Mg6Ni3Mn2O12 (C2) was studied in r2SCAN+U, where its volume equals 10 Å³ per atom.

Within r2SCAN, Sc$_{2}$PdB$_{3}$C$_{3}$Bi (#174) is found to have a volume of 14 Å³ per atom.

Within r2SCAN, Li$_{3}$SrC$_{16}$BO$_{3}$ (#187) is found to have a volume of 9 Å³ per atom.

LiMg4InSi (P4/mmm) was studied in r2SCAN, where its volume equals 21 Å³ per atom.

Within r2SCAN, ordered Ta$_{0.5}$Nb$_{0.5}$Co$_{3}$ (#225) is found to have a volume of 12 Å³ per atom.

Within r2SCAN, PbAgO$_{2}$ (#166) is found to have a volume of 18 Å³ per atom.

SrKI$_{3}$ (#161) was studied in r2SCAN, where its volume equals 48 Å³ per atom.

WCs$_{2}$O$_{2}$F$_{4}$ (#8) was studied in r2SCAN, where its volume equals 19 Å³ per atom.

Within r2SCAN+rVV10, Cd2GeTe4 (I-4) is found to have a volume of 33 Å³ per atom.

Within r2SCAN, CaPb5 (Cmmm) is found to have a volume of 30 Å³ per atom.

Within r2SCAN, VTl$_{3}$O$_{4}$ (#44) is found to have a volume of 20 Å³ per atom.

Within optB86b-vdW, RuRb$_{2}$NOF$_{5}$ (#107) is found to have a volume of 16 Å³ per atom.

Within r2SCAN, MgK$_{2}$Sb (#63) is found to have a volume of 38 Å³ per atom.

Within r2SCAN+rVV10, Sr2HfSe4 (Pbam) is found to have a volume of 28 Å³ per atom.

Within r2SCAN, Nb$_{5}$Ta$_{2}$Hf (#160) is found to have a volume of 18 Å³ per atom.

Pd$_{2}$Ba$_{2}$CsSi$_{15}$ (#119) was studied in r2SCAN, where its volume equals 21 Å³ per atom.

Within r2SCAN, ordered Ga$_{0.5}$Al$_{0.5}$Bi (#115) is found to have a volume of 32 Å³ per atom.

SnHg$_{2}$S$_{2}$Br$_{2}$ (#14) was studied in r2SCAN+rVV10, where its volume equals 28 Å³ per atom.

HfTaPS (Imm2) was studied in r2SCAN, where its volume equals 16 Å³ per atom.

Within r2SCAN, MgTe (Fm-3m) is found to have a volume of 26 Å³ per atom. In the lab, MgTe (P63mc) shows a volume of 33.00 Å³/atom (diffraction).

NbSiO$_{4}$ (#141) was studied in r2SCAN, where its volume equals 11 Å³ per atom.

Within HSEsol, ordered In$_{0.5}$Ga$_{0.5}$Te (#186) is found to have a volume of 33 Å³ per atom.

ScLaTe$_{2}$ (#166) was studied in r2SCAN, where its volume equals 30 Å³ per atom.

Within r2SCAN+D3, (SF3)(BF4) (P63mc) is found to have a volume of 16 Å³ per atom. As measured, (SF3)(BF4) (Pnma) has a volume of 13.77 Å³/atom (diffraction).